Calculated properties

According to HSE06@PBE, the (010) surface of AlB3N3P in Cm (4.2 Å film) has a calculated lowest direct band-gap energy E_dir of 1.537 eV. According to SCAN, a freestanding sheet of P-AuBr (2 layers) has a calculated lowest direct band-gap energy E_dir of 1.869 eV. According to GLLB-SC, the (110) face of orthorhombic SnS in Pnma, orthorhombic (5.6 Å film) has a calculated lowest direct band-gap energy E_dir of 1.815 eV. Experiment gives bulk SnS (orthorhombic, Pnma) a smallest direct gap of 1.3 eV. According to HSE03, a freestanding sheet of hexagonal BN in P-6m2, hexagonal (3 layers) has a calculated lowest direct band-gap energy E_dir of 5.674 eV. In the lab, BN (hexagonal (layered), P63/mmc) shows a smallest direct gap of 6.42 eV (film, 300 K, photocurrent excitation spectroscopy). According to hybrid DFT (HSE06), a freestanding sheet of rhombohedral BiInSe2Te in R3m, rhombohedral (3 layers) has a calculated lowest direct band-gap energy E_dir of 0.723 eV. According to PBE+D3(BJ), the (100) face of alpha-cristobalite SiO2 in P43212, tetragonal (5.0 Å film) has a calculated lowest direct band-gap energy E_dir of 5.819 eV. In the lab, bulk SiO2 (P42/mnm) shows an optical gap of 8.75 eV (single crystal, 290 K, optical absorption threshold). At the HSEsol level, the (110) face of chalcopyrite CuAlS2 in I-42d, tetragonal (7.6 Å film) shows a calculated lowest direct band-gap energy E_dir of 3.111 eV. Measurements on bulk CuAlS2 (chalcopyrite, I-42d) find a band gap of 3.5 eV (298 K). According to HSE06@PBE, the (010) surface of GaBO2S in Ima2 (9.0 Å film) has a calculated lowest direct band-gap energy E_dir of 2.311 eV. According to r2SCAN+rVV10, the (100) face of monoclinic Ga2Al3Sb5 in C2, monoclinic (19.4 Å film) has a calculated lowest direct band-gap energy E_dir of 0.678 eV. At the HSEsol level, the (10-10) face of wurtzite CdSe (14.8 Å film) shows a calculated lowest direct band-gap energy E_dir of 1.935 eV. When bulk CdSe (hexagonal, P63mc) is measured, the band gap is 1.74 eV. At the DFT (PBE) level, the (100) face of tetragonal KAlF4 in I-4m2, tetragonal (14.6 Å film) shows a calculated lowest direct band-gap energy E_dir of 6.187 eV. According to PBE+D3, a freestanding sheet of rhombohedral ZnSnBr6 in R3, rhombohedral (2 layers) has a calculated lowest direct band-gap energy E_dir of 1.737 eV. At the hybrid DFT (HSE06) level, rhombohedral Cd2SSe in R3m, rhombohedral shows a calculated lowest direct band-gap energy E_dir of 1.595 eV. At the SCAN level, rhombohedral CsKBr2 in R-3m, rhombohedral shows a calculated lowest direct band-gap energy E_dir of 4.752 eV. According to LAK, the (001) face of orthorhombic ZnSn2O5 in Cmcm, orthorhombic (15.6 Å film) has a calculated lowest direct band-gap energy E_dir of 1.279 eV. At the DFT (PBEsol) level, the (11-20) surface of wurtzite AlAs in P63mc (6.0 Å film) shows a calculated lowest direct band-gap energy E_dir of 1.314 eV. In the lab, bulk AlAs (phase not stated) shows a smallest direct gap of 3.13 eV (4 K). According to HSE06@PBE, the (110) face of zinc-blende ZnS in F-43m, cubic (7.7 Å film) has a calculated lowest direct band-gap energy E_dir of 3.635 eV. When bulk ZnS (sphalerite, F-43m) is measured, the band gap is 3.7 eV (0 K). According to hybrid DFT (HSE06), a freestanding sheet of monoclinic Hf2TiS3Se3 in Cm, monoclinic (2 layers) has a calculated lowest direct band-gap energy E_dir of 1.032 eV. At the SCAN level, the (001) face of B1 LiBr (13.5 Å film) shows a calculated lowest direct band-gap energy E_dir of 5.846 eV. Experiment gives bulk LiBr (NaCl structure, Fm-3m) a band gap of 7.95 eV. At the r2SCAN+rVV10 level, anatase TiO2 shows a calculated lowest direct band-gap energy E_dir of 2.869 eV. In the lab, it shows a smallest direct gap of 3.5 eV (anatase). According to B3LYP+D3(BJ), the (11-20) face of delafossite CuGaO2 (7.4 Å film) has a calculated lowest direct band-gap energy E_dir of 2.387 eV. Experiment gives bulk CuGaO2 (Pna21) a band gap of 1.47 eV (powder, diffuse reflectance absorption edge). According to HSE06@PBE, the (110) face of zinc-blende InP in F-43m, cubic (4.2 Å film) has a calculated lowest direct band-gap energy E_dir of 2.510 eV. Experimentally, bulk InP (F-43m) has a band gap of 1.34 eV (298 K). At the HSE06@PBE level, a freestanding sheet of orthorhombic GeSe (4 layers) shows a calculated lowest direct band-gap energy E_dir of 1.405 eV. Measurements on GeSe (Pnma) find a smallest direct gap of 1.52 eV (nanostructure, 4 layers, diffuse reflectance). At the SCAN level, the (010) face of orthorhombic SnSi3 in Fmm2, orthorhombic (19.2 Å film, hydrogen-capped) shows a calculated lowest direct band-gap energy E_dir of 0.747 eV. According to PBE0@PBE, the (010) surface of Al2GaP2As in Imm2 (7.9 Å film) has a calculated lowest direct band-gap energy E_dir of 3.110 eV. According to HSE06@PBE, the (11-20) face of trigonal CdHgZnS3 in P3m1, trigonal (4.0 Å film) has a calculated lowest direct band-gap energy E_dir of 2.913 eV. At the hybrid DFT (HSE06) level, the (100) face of tetragonal SrCaTi2O6 in I-42m, tetragonal (5.4 Å film) shows a calculated lowest direct band-gap energy E_dir of 4.935 eV. According to PBE0@PBE, the (010) face of Rh2O3(II)-type In2O3 (5.5 Å film) has a calculated lowest direct band-gap energy E_dir of 2.711 eV. When bulk In2O3 (Ia-3) is measured, the band gap is 2.7 eV. According to DFT (PBE), the (101) face of tetragonal Bi2O2Se in I4/mmm, tetragonal (11.1 Å film) has a calculated lowest direct band-gap energy E_dir of 1.492 eV. According to HSE03, the (001) face of monoclinic AlTaO4 in C2/m, monoclinic (6.1 Å film) has a calculated lowest direct band-gap energy E_dir of 5.768 eV. According to MS2, a freestanding sheet of rhombohedral GeBi2Te4 in R3m, rhombohedral (1 layer) has a calculated lowest direct band-gap energy E_dir of 0.692 eV. Experiment gives bulk GeBi2Te4 (alloy, R-3m) a band gap of 0.18 eV (10 K, photon-energy-dependent ARPES). According to DFT (LDA), the (11-20) face of rhombohedral NaTiAsCl in R3m, rhombohedral (7.0 Å film) (remark: doubtful: the gap is so narrow that the bands may be crossed or inverted) has a calculated lowest direct band-gap energy E_dir of 0.155 eV.